{"formula": "A15 Ti3Au", "case": "(001)-plane biaxial strain: -0.8%", "lab value": "unstrained Ti3Au (Pm-3n): volume 16.54 Å³/atom (diffraction)", "xc": "EAM (force field)", "average volume per atom [Å³/atom]": 18.2}